{"formula": "Ti3Co3GeSi2", "sg": "P-62m", "xc": "DFT (PBEsol)", "formation energy [eV per atom]": -0.78}
{"formula": "MgMn7O8", "sg": "Cm", "xc": "PBE+U", "largest spin moment on one atom [μB]": 4.550}
{"formula": "CuTe2Cl", "case": "ultrathin sheet, +2.4% biaxial strain in its plane", "xc": "r2SCAN meta-GGA", "electron affinity [eV]": 4.16}
{"formula": "Zn5SSe2Te2", "sg": "Imm2", "case": "-1.6% uniaxial strain along [100]", "xc": "CHGNet 0.3.0 (machine-learned potential)", "energy relative to the unstrained cell [meV/atom]": 0.651, "uniaxial stress, positive in tension [GPa]": -0.479}
{"formula": "TaReS4", "sg": "P-3m1", "case": "at 6 GPa", "xc": "DFT-LDA", "density of states within about 0.4 eV of the Fermi level [states/eV per atom]": 0.688}
{"formula": "WReS4", "case": "ultrathin sheet", "xc": "DFT (PBEsol)", "density of states within about 0.2 eV of the Fermi level [states/eV per atom]": 0.474}
{"formula": "Zn5Se4Te", "sg": "I-4m2", "case": "+3% shear strain between [110] and [001]", "xc": "AM05", "hole mass (harmonic mean over directions) [m_e]": 0.267}
{"formula": "Cu3Te2Se", "sg": "P-6m2", "xc": "SevenNet-l3i5 (machine-learned potential)", "volume [Å³ per atom]": 24.0}
{"formula": "Sn4C3Ge", "sg": "R3m", "case": "+2.4% biaxial strain in the (0001) plane", "xc": "DFT-LDA", "density of states within about 0.2 eV of the Fermi level [states/eV per atom]": 0.152, "mean in-plane stress, positive in tension [GPa]": 4.714}
{"formula": "Ni4AuCuSn2", "sg": "Amm2", "case": "-0.5% uniaxial strain along [100]", "xc": "SevenNet-l3i5 (machine-learned potential)", "energy relative to the unstrained cell [meV/atom]": 0.104, "uniaxial stress, positive in tension [GPa]": -0.485}
{"formula": "W6C5", "sg": "C2/m", "xc": "DFT-LDA", "shortest distance from W to its first shell of neighbours [Å]": 2.112, "longest distance from W to its first shell of neighbours [Å]": 2.265}
{"formula": "SiGe", "sg": "P-3m1", "case": "-3% uniaxial strain along [0001]", "xc": "DFT-LDA", "remark": "without LO-TO splitting", "highest zone-center phonon frequency [cm⁻¹]": 509, "experimental value": "Si0.5Ge0.5 (diamond-type random alloy, Fd-3m): highest zone-centre phonon = 490 cm⁻¹ (film, 300 K, Raman scattering)"}
{"formula": "Zn6PAs3", "sg": "R-3m", "xc": "PET-OMAD-S (machine-learned potential)", "remark": "without LO-TO splitting", "highest zone-center phonon frequency [cm⁻¹]": 262}
{"formula": "Al3InAs4", "sg": "P-43m", "xc": "GW (G0W0 from PBE)", "theoretical band gap [eV]": 1.87}
{"formula": "In2GaAlS6", "sg": "P-6m2", "case": "at 1 GPa", "xc": "r2SCAN meta-GGA", "theoretical smallest direct gap [eV]": 0.922}
{"formula": "Ta2MoIn", "sg": "Fm-3m", "xc": "PET-OMat-S (machine-learned potential)", "elastic constant C11 [GPa]": 145.9, "elastic constant C12 [GPa]": 193.9, "elastic constant C44 [GPa]": 31.83}